Simulation summary

Calculations on Ca1 Mn1 O6 Ru1 Sr1 in P21 with r2SCAN+U yield an enthalpy of formation of -2.35 eV atom⁻¹.
Calculations on H2 I1 Na3 in Immm with r2SCAN meta-GGA yield an enthalpy of formation of -0.66 eV atom⁻¹.
With r2SCAN meta-GGA, we obtain for Al2 Ca3 O18 Se6 in R-3c an enthalpy of formation of -1.90 eV atom⁻¹.
Calculations on Al1 Au1 Pd1 Pt1 in P4mm with r2SCAN meta-GGA yield an enthalpy of formation of -0.65 eV atom⁻¹.
Calculations on C16H12N8PdPtS4 in C2/m with r2SCAN+rVV10 yield an enthalpy of formation of 0.17 eV atom⁻¹.
Calculations on CaNiCu2 in R-3m with r2SCAN meta-GGA yield an enthalpy of formation of -0.06 eV atom⁻¹.
With r2SCAN meta-GGA, we obtain for Hf1 Sn4 Zr1 in Amm2 an enthalpy of formation of -0.31 eV atom⁻¹.
With r2SCAN+rVV10, we obtain for Cl2 I1 Rb1 in R-3m an enthalpy of formation of -1.31 eV atom⁻¹. Experiment gives Cl2 I1 Rb1 (Pnma) a formation enthalpy of -491.3 kJ/mol, or -1.273 eV/atom (powder, reaction calorimetry with aqueous silver nitrate).
Calculations on Be2 F8 K1 Tl3 in P-3m1 with r2SCAN meta-GGA yield an enthalpy of formation of -2.80 eV atom⁻¹.
With r2SCAN+rVV10, we obtain for Ba5 Pt1 Sb2 in Pnma an enthalpy of formation of -1.08 eV atom⁻¹.
Calculations on Cu2 Ga2 Zr1 in I4/mmm with r2SCAN meta-GGA yield an enthalpy of formation of -0.36 eV atom⁻¹.
With r2SCAN+rVV10, we obtain for Ag1 Br4 Ca1 Li1 in Imma an enthalpy of formation of -1.58 eV atom⁻¹.
With r2SCAN meta-GGA, we obtain for Hg1 In1 Sr3 in Cmcm an enthalpy of formation of -0.47 eV atom⁻¹.
With r2SCAN meta-GGA, we obtain for S5 Sn1 Sr2 in P21212 an enthalpy of formation of -1.45 eV atom⁻¹.
Calculations on Br7 Pu2 Rb2 in Cmmm with r2SCAN+U yield an enthalpy of formation of -1.99 eV atom⁻¹.
With r2SCAN+rVV10, we obtain for Cl5 In1 Pb1 Rb2 in Cmc21 an enthalpy of formation of -1.70 eV atom⁻¹.
Calculations on La7SbS5 in Cmcm with r2SCAN+rVV10 yield an enthalpy of formation of -2.11 eV atom⁻¹.
With r2SCAN meta-GGA, we obtain for C14 Laves phase ThMn2 in P63/mmc an enthalpy of formation of -0.02 eV atom⁻¹.
With r2SCAN+U, we obtain for Ac3 Ni2 O9 Sc1 in P-3m1 an enthalpy of formation of -2.93 eV atom⁻¹.
Calculations on Ga4 Pd6 Sr1 in P-6m2 with r2SCAN meta-GGA yield an enthalpy of formation of -0.74 eV atom⁻¹.
Calculations on Cr1 Mg3 Pt12 in P4/mmm with r2SCAN meta-GGA yield an enthalpy of formation of -0.56 eV atom⁻¹.
With r2SCAN meta-GGA, we obtain for Ti1 V2 W1 in F-43m an enthalpy of formation of 0.01 eV atom⁻¹.
Calculations on MgTiPd in P4/nmm with r2SCAN meta-GGA yield an enthalpy of formation of -0.49 eV atom⁻¹.
Calculations on cubic ReO3 in Pm-3m with r2SCAN meta-GGA yield an enthalpy of formation of -1.76 eV atom⁻¹. Experimentally, it has a formation enthalpy of -605 kJ/mol.
Calculations on C12H12ClN3O5 in P-1 with r2SCAN+rVV10 yield an enthalpy of formation of -0.22 eV atom⁻¹.
Calculations on Ag2Te3S in Cc with r2SCAN+rVV10 yield an enthalpy of formation of -0.01 eV atom⁻¹.
Calculations on Gd1 K1 Mg1 Te3 in Cmcm with r2SCAN+rVV10 yield an enthalpy of formation of -1.41 eV atom⁻¹.
With r2SCAN+rVV10, we obtain for C4H14N2O6S2Zn in C2/c an enthalpy of formation of -0.65 eV atom⁻¹.
With r2SCAN+rVV10, we obtain for Cs4 P2 Pt1 S8 in P-1 an enthalpy of formation of -1.04 eV atom⁻¹.
Calculations on Ir1 Ti2 in I4/mmm with r2SCAN meta-GGA yield an enthalpy of formation of -0.78 eV atom⁻¹.
With r2SCAN meta-GGA, we obtain for Ge3 Li1 Sr2 in Fmmm an enthalpy of formation of -0.65 eV atom⁻¹.
Calculations on Na3Sc2NpSe6 in C2/m with r2SCAN meta-GGA yield an enthalpy of formation of -1.81 eV atom⁻¹.